Simulation summary

La2MnAlO6 (P4/mmm)
functional: HSE06
remark: doubtful: the run may have ended in a false, metastable or unconverged electronic or spin state
electronic DOS in a window of about ±0.2 eV centered on the Fermi energy: 0.126 states/eV per atom
spin polarization near the Fermi level: 100 %

Ag3NO3Se (R3c), uniaxially strained by +1% along [1-100]
functional: HSE06
computed bandgap energy: 1.83 eV

Cu (R-3m)
functional: GFN1-xTB (tight binding)
V/N: 14.0 Å3/atom
measured: Cu (Fm-3m): volume = 11.81 Å³/atom (diffraction)

MoTlOF2 (P4/mmm), P4/mmm configuration
functional: TM
net magnetic moment μ: 0.15 μ_B/atom

TaOsAgO6 (P312)
functional: LDA
net magnetic moment μ: 0.12 μ_B/atom

cubic Hf3N4, -3% (110) biaxial strain
functional: DD-r2SCANH+SOC
computed bandgap energy: 1.82 eV
measured: unstrained Hf3N4 (I-43d): band gap = 2.05 eV (soft X-ray absorption and emission spectroscopy)

TbRu4Au (F-43m)
functional: PBEsol
computed bandgap energy: 0.00 eV

A15 Cr3Ru (Pm-3n)
functional: PBEsol
electronic DOS in a window of about ±0.2 eV centered on the Fermi energy: 1.431 states/eV per atom
arithmetic mean of the Voigt and Reuss shear moduli: 113.5 GPa
Young's modulus E in the Hill approximation: 301.3 GPa
elastic tensor component C11: 473.2 GPa
elastic tensor component C12: 198.5 GPa
elastic tensor component C44: 99.91 GPa

PbHgSe2 (R-3m)
functional: SCAN
electronic DOS in a window of about ±0.2 eV centered on the Fermi energy: 0.187 states/eV per atom
average electron speed at the Fermi level: 4.307 10⁵ m/s

MgPd5Ga2 (I4/mmm)
functional: PET-MAD-S 1.6 (machine-learned potential)
elastic tensor component C44: 70.56 GPa
ν_VRH: 0.326
longitudinal sound velocity vl (polycrystalline): 4.542 km/s
speed of sound (shear waves, polycrystal): 2.309 km/s
ΘD (elastic): 313.4 K

W3Si2 (P4/mbm), -1% (001) biaxial strain
functional: PBEsol
E_strain: 2.745 meV atom⁻¹
direction-averaged in-plane stress σip (positive for tension): -3.339 GPa

Nb2WVS8 (Cmmm)
functional: HSE06
computed bandgap energy: 0.00 eV

FeNi2Te4 (C2/m), -1% (100) biaxial strain
functional: PBEsol
electronic DOS in a window of about ±0.2 eV centered on the Fermi energy: 0.788 states/eV per atom
largest on-site spin moment: 0.026 μ_B
E_strain: 1.812 meV atom⁻¹
direction-averaged in-plane stress σip (positive for tension): -1.562 GPa

HfSn2S6, 2D sheet
functional: LDA
electron effective mass m*: 0.59 m₀

LaPdP (P63/mmc)
functional: PBEsol
cell length a: 4.225 Å
c lattice constant: 7.915 Å
theoretical density: 7.498 g/cm^3
average nearest-neighbor distance: 2.673 Å
measured: a = 4.269, c = 7.909 Å (Ni2In type)

Ba2RuHgN (P4/mmm)
functional: LDA
remark: doubtful: it includes the strain energy of another functional's geometry
E_f: -0.53 eV atom⁻¹

MgHgSi2P4 (I-4)
functional: PBEsol
remark: doubtful
hole effective mass mh* harmonically averaged over directions: 0.367 m₀

TeO3 (R-3c), uniaxially strained by -2.4% along [0001]
functional: PET-OMAD-S (machine-learned potential)
V/N: 12.2 Å3/atom
measured: unstrained TeO3 (R-3c): volume = 11.27 Å³/atom (diffraction)

In2Al3P5 (R3m), +1.5% biaxial strain in the (10-10) plane, other dimensions held
functional: r2SCAN
computed minimum vertical band gap: 1.807 eV

β-W-type Nb3In
functional: HSE06
computed bandgap energy: 0.00 eV
measured: band gap = 0 eV (a metal, no gap)

Fe3Co3Pt2 (Pmm2)
functional: r2SCAN
net magnetic moment μ: 1.83 μ_B/atom

alpha-P3N5 (C2/c)
functional: HSE06+BSE
binding energy of the lowest zero-momentum exciton: 0.633 eV
first bright exciton energy EX: 4.743 eV
index of refraction at 589 nm (excitons included): 1.992

CrV2CN2 (Fmmm), +1% biaxial (001) strain at constant perpendicular cell length
functional: PBEsol
electronic DOS in a window of about ±0.4 eV centered on the Fermi energy: 0.742 states/eV per atom
largest on-site spin moment: 1.283 μ_B
E_strain: 4.131 meV atom⁻¹
direction-averaged in-plane stress σip (positive for tension): 7.773 GPa

Ru2FeAl (Fm-3m), +1.6% (110) biaxial strain
functional: TM
remark: not the ground state
net magnetic moment μ: 0.78 μ_B/atom

Li3CrH6 (C2/m)
functional: r2SCAN
V/N: 8.4 Å3/atom

RbKNaAs (P63mc)
functional: SOGGA
elastic tensor component C44: 9.20 GPa
ν_VRH: 0.244
longitudinal sound velocity vl (polycrystalline): 3.235 km/s
speed of sound (shear waves, polycrystal): 1.882 km/s
ΘD (elastic): 193.2 K

LiBSe2 (I-42d), uniaxial [001] strain of -1.5%, laterally clamped
functional: rSCAN
hole effective mass mh* harmonically averaged over directions: 0.384 m₀
median optical transition energy E_med: 6.392 eV
E_strain: 0.934 meV atom⁻¹
longitudinal stress in uniaxial tension (+) or compression (−): -1.102 GPa

Ag8Co (I4/mmm)
functional: r2SCAN
remark: not the ground state
lowest optical phonon frequency at Γ (imaginary shown as negative): 82.40 cm-1

Pb2HgSnTeSe3 (Pm), under 6 GPa
functional: PBEsol
electronic DOS in a window of about ±0.2 eV centered on the Fermi energy: 0.198 states/eV per atom

AlB2-type TiB2 (P6/mmm)
functional: PBEsol+DMFT
largest persistent d-electron local moment in the paramagnet: 0.000 μ_B
largest instantaneous d-shell moment m_inst: 1.552 μ_B
mass enhancement factor: 1.084

cubic perovskite BaVO3
functional: LDA
remark: doubtful: it includes the strain energy of another functional's geometry
E_f: -3.15 eV atom⁻¹

CsBaP (P4/nmm)
functional: r2SCAN
bulk modulus B0: 16 GPa